Simulation summary

- LiH2PO4 (space group P2/c): r²SCAN+D4 volume 9 Å³ per atom [experiment: LiH2PO4 (Pna21): volume = 10.29 Å³/atom (diffraction)]
- ThOsBr (space group P-3m1): r²SCAN+rVV10 volume 28 Å³ per atom